Computed values

CoFe in Cmmm | EAM (force field) | energy relative to the R-3m structure -45.32 meV/atom
Cs$_{2}$Zn$_{3}$N$_{2}$S in P6/mmm | PBE+D3 | computed smallest direct gap 0.281 eV
CsTlCl$_{3}$ in Fm-3m, uniaxial strain ∥ [110]: -1% | PBEsol (remark: doubtful) | mean electron effective mass 0.25 m_e
LaFeSi in P4/nmm, uniaxial strain ∥ [110]: -1% | PBEsol | lowest optical phonon at the zone centre (negative if imaginary) 96.95 cm⁻¹
Al$_{2}$AsSb in R3m | PBEsol | volume 26 Å³/atom
HfZrNbN$_{3}$ in I4mm | MACE-MPA-0 (machine-learned potential) | lowest optical phonon at the zone centre (negative if imaginary) 89.99 cm⁻¹
MnPd$_{2}$Li in Fm-3m | PBEsol | density 8.386 g/cm³ | mean distance to the nearest neighbour 2.604 Å | lattice constant a 6.015 Å | mean distance from the Li site to its 8 nearest neighbours 2.604 Å
AgNbO3 in P4/mbm | HSE06@PBE | computed smallest direct gap 2.998 eV; vs experiment: AgNbO3 (Pbcm): band gap = 2.8 eV (polycrystal, UV-vis absorption)
WPt$_{2}$Si$_{3}$ in Pmc2$_{1}$ | r2SCAN | density of states within about 0.4 eV of the Fermi level 0.193 states/eV per atom
SnGeSi$_{2}$O$_{8}$ in Pmmm, uniaxial strain ∥ [010]: +0.8% | PBEsol | mean electron effective mass 0.29 m_e
Fe in Fm-3m | PBE (remark: doubtful) | density of states within about 0.2 eV of the Fermi level 1.645 states/eV per atom | mean Fermi velocity 3.691 10⁵ m/s
Hf$_{2}$NbN$_{3}$ in I4/mmm, uniaxial strain ∥ [001]: -1.2% | r2SCAN | volume 11 Å³/atom
Pb$_{3}$ZrTi$_{2}$O$_{9}$ in Pmm2, biaxially strained by +2% in the (010) plane | LDA (remark: doubtful) | mean electron effective mass 1.04 m_e
InGa2AlAs4 in R3m, -1% uniaxial strain along [0001] | LAK | computed band gap 0.9 eV
Au$_{2}$CuSn$_{3}$ in C2/m, uniaxial strain ∥ [010]: -1% | MACE-MPA-0 (machine-learned potential) | energy relative to the unstrained cell 0.286 meV/atom | uniaxial stress, positive in tension -0.401 GPa
rhombohedral AlInGa2S6 in R3, uniaxial [11-20] strain of +3%, laterally clamped | GW (G0W0 from PBEsol) | computed band gap 1.7 eV